Computed values

TiAlO3 (titanium aluminum oxide) in R-3, no. 148 was studied in r2SCAN meta-GGA, where its V/N equals 9.5 Å3/atom.

Sr2Au2ZnSi5 in Amm2 was studied in r2SCAN meta-GGA, where its V/N equals 19.7 Å3/atom.

Within DFT-LDA, CdSSe2TeZn3 in Amm2, no. 38 is found to have a V/N of 23.6 Å3/atom.

In experiments on unstrained MoB (I41/amd), the volume is 10.23 Å³/atom (diffraction). beta-MoB in Cmcm (+2.4% biaxial strain in the (100) plane) was studied in HSE06 hybrid DFT, where its V/N equals 10.5 Å3/atom.

Mg3AuAg2 intermetallic in P4/mmm, no. 123 was studied in r²SCAN+SOC, where its V/N equals 17.8 Å3/atom.

Ag5AsBa2SSe5 in Cm, no. 8 was studied in BEEF-vdW, where its V/N equals 26.2 Å3/atom.

InGaN2 in R-3m was studied in PET-MAD-S 1.6 (machine-learned potential), where its V/N equals 11.0 Å3/atom.

As measured, HfO4Si (I41/amd) has a volume of 10.73 Å³/atom (diffraction). Within PET-OMat-S (machine-learned potential), HfO4Si in I4_1/amd, no. 141 is found to have a V/N of 11.0 Å3/atom.

Within HSE06 hybrid DFT, Ba3MgTe4 (barium magnesium telluride) in Pm-3m, no. 221 is found to have a V/N of 40.3 Å3/atom.

Within DFT (PBEsol), Rb2TaNbS6 (rubidium tantalum niobium sulfide) in Imm2, no. 44 (remark: doubtful: the cells may differ in a second way, such as a distortion that only some of them made, so their differences needn't come from the stated change) is found to have a V/N of 26.0 Å3/atom.

ZrTiMoLi intermetallic in F-43m, no. 216 was studied in r2SCAN meta-GGA, where its V/N equals 17.0 Å3/atom.

Within DFT (PBEsol), KMnF2Cl2 in P4/mmm is found to have a V/N of 19.7 Å3/atom.